formula & symmetry & system & method & remark & result & measured \\
\hline
Ag2HgSnSeS3 & Cm & - & hybrid DFT (HSE06) & - & enthalpy of formation -0.32 eV per atom & - \\
orthorhombic TlCuHfSe$_3$ & Cmcm, no. 63 & - & DFT (r2SCAN) & - & computed electronic band gap 0.71 eV & - \\
hexagonal LaPt$_3$Al$_2$ & P6/mmm, no. 191 & - & r²SCAN, harmonic & - & lowest zone-center optical phonon frequency from r2SCAN (imaginary modes shown as negative) 14 1/cm; largest vibrational wavenumber at the Brillouin-zone centre (r2SCAN, LO shift omitted) 371 1/cm; lowest r2SCAN phonon frequency at zone-boundary points q = G/2 (negative if imaginary) 28 1/cm; phonon ω$_{min}$ (r2SCAN, negative if imaginary, else 0) 0 1/cm; maximum phonon frequency (r2SCAN) 415 1/cm; mean phonon wavenumber at the r²SCAN level 166 1/cm & - \\
monoclinic Ba$_2$TaN$_3$ & C2/c, no. 15 & - & G0W0 from r²SCAN (with r²SCAN's spin-orbit coupling added) & - & computed minimum direct band gap (G0W0+SOC) 3.14 eV; computed energy of the minimum direct gap above E$_g$ in G₀W₀ with SO coupling 0.00 eV & - \\
trigonal MgPt$_2$Ga$_2$ (01$\bar{1}$1) surface & P$\bar{3}$m1, no. 164 & - & DFT (r2SCAN) & - & specific surface energy 1.01 J/m^2 & - \\
M'-YTaO4 & P2/c & Mn on Ta's site & r²SCAN, against HSE06's band edges & - & donor energy level below the bottom of the conduction band 4.63 eV; acceptor ionisation energy (E$_A$ − E$_V$) 1.87 eV; depth of the deepest CTL from the closest band edge 2.19 eV & - \\
monoclinic ordered Ag$_2$Te$_{0.5}$Se$_{0.5}$ (101) surface & P2$_1$, no. 4 & - & DFT (r2SCAN) & - & specific surface energy 0.26 J/m^2 & - \\
rock salt AgF & Fm$\bar{3}$m, no. 225 & - & DFT (r2SCAN) & - & net magnetization 0.00 Bohr magnetons per atom & - \\
monoclinic SbAsTe$_3$ (401) surface & C2/m, no. 12 & - & r²SCAN+rVV10 & - & specific surface energy 0.22 J/m^2 & - \\
orthorhombic Ba$_3$In$_2$O$_5$Te & Pmma, no. 51 & nonmagnetic calculation & DFT (r2SCAN) & - & V/N 19.8 Å^3/atom & - \\
monoclinic Sc$_3$Mg$_3$In$_2$ & Pm, no. 6 & - & DFT (r2SCAN) & - & enthalpy of formation -0.31 eV per atom & - \\
triclinic MnTi$_7$Si$_8$O$_{28}$ & P1, no. 1 & - & r²SCAN+U & - & maximum magnetic moment on an individual atom 4.22 μB; magnetization 0.00 T; FM stabilisation energy against the most favourable competing order -2 meV per magnetic atom & - \\
PrPd2Cu2Ag & Imm2 & - & DFT (r2SCAN) & - & shear modulus 45 GPa; modulus of elasticity in tension 121 GPa & - \\
trigonal Mg$_2$ZnAs$_2$ & P3m1, no. 156 & - & hybrid DFT (HSE06) & - & computed electronic band gap 1.08 eV & - \\
orthorhombic Rb$_2$Pb$_2$Te$_3$ & Pnma, no. 62 & - & hybrid DFT (HSE06) & - & computed minimum direct band gap 1.66 eV; computed fundamental gap including spin–orbit effects 1.11 eV & - \\
BaPd5Sn3 & Cmcm & - & DFT (r2SCAN) & - & computed electronic band gap 0.00 eV & - \\
tetragonal NaCuIn$_2$Te$_4$ (100) surface & I$\bar{4}$, no. 82 & - & r²SCAN+rVV10 & - & specific surface energy 0.41 J/m^2 & - \\
orthorhombic MgB$_7$ & Imma, no. 74 & - & DFT-PBEsol & - & enthalpy of formation -0.14 eV per atom & - \\
tetragonal CaCu$_9$Si$_2$ (310) surface & I4$_1$/amd, no. 141 & - & DFT (r2SCAN) & - & specific surface energy 1.43 J/m^2 & - \\
rhombohedral InGaSeS & R3m, no. 160 & - & r²SCAN+rVV10 & - & enthalpy of formation -0.68 eV per atom & - \\
tetragonal Sr$_2$MnGe$_2$OS$_6$ & P$\bar{4}$2$_1$m, no. 113 & - & DFT (r2SCAN) & - & bulk modulus K 46 GPa & - \\
Ta3AlC2 & P63/mmc & interstitial F & DFT (r2SCAN) & - & single-atom fluorine binding energy in the host 2.13 eV; ΔV on adding one F atom 5.6 Å³; difference in total cell magnetic moment (with minus without one interstitial F atom) 0.00 μB & - \\
orthorhombic BiNbO$_4$ & Pbcn, no. 60 & - & r²SCAN+rVV10 & - & computed minimum direct band gap 2.92 eV & BiNbO4 (P-1): band gap = 3.36 eV (powder, diffuse reflectance) \\
rhombohedral As$_2$Te$_3$ (0001) surface & - & against: water & r²SCAN+rVV10 & - & ionisation energy I at the semilocal level 4.35 eV; electron affinity (semilocal DFT) 4.27 eV & - \\
Na8Tl7Ni8GaF48 & P312 & (0001) surface & DFT (r2SCAN) & - & specific surface energy 0.30 J/m^2 & - \\
GdCrO4 & I41/amd & - & r²SCAN+U & - & V/N 13.6 Å^3/atom & volume = 13.66 Å³/atom (diffraction) \\
cubic ordered Cd$_{0.25}$Zn$_{0.75}$Te & P$\bar{4}$3m, no. 215 & point defect Cl$_{\mathrm{i}}$ & the study of a defect in DD-RSH-CAM (with r²SCAN+rVV10's lattice and size correction) & - & DD-RSH-CAM donor ionization energy 1.65 eV; defect acceptor level above the VBM (DD-RSH-CAM) 0.94 eV; distance of the deepest charge transition level from the closer band edge, calculated with DD-RSH-CAM 0.94 eV & - \\
tetragonal garnet CaGeO$_3$ (001) surface & - & same orientation, cut at a different position & DFT (r2SCAN) & may be polar & specific surface energy 1.38 J/m^2 & - \\
cubic ordered Mg$_{0.75}$Hg$_{0.25}$Te (110) surface & P$\bar{4}$3m, no. 215 & - & DFT (r2SCAN) & - & specific surface energy 0.32 J/m^2 & - \\
LiBaBS3 & P21/c & (10-1) surface & DFT (r2SCAN) & - & VBM depth below vacuum 4.86 eV & - \\
monoclinic Hf$_4$C$_3$ (001) surface & C2/m, no. 12 & - & DFT (r2SCAN) & on (001), next to Hf & kinetic barrier to dissociation of surface-bound H$_2$O with the r2SCAN meta-GGA 0.05 eV; DFT-r2SCAN transition-state energy for bond cleavage in H$_2$O -1.029 eV & - \\
Na3Co2SbO6 & C2/m & - & DFT (r2SCAN) & - & V/N 11.0 Å^3/atom & - \\